Simulation summary

Within PBE0@PBE, rock-salt SrTe (space group Fm-3m) (+1.2% biaxial strain in the (110) plane) is found to have a theoretical bandgap energy of 3.06 eV. When unstrained SrTe (Fm-3m) is measured, the smallest direct gap is 3.6 eV (optical spectroscopy).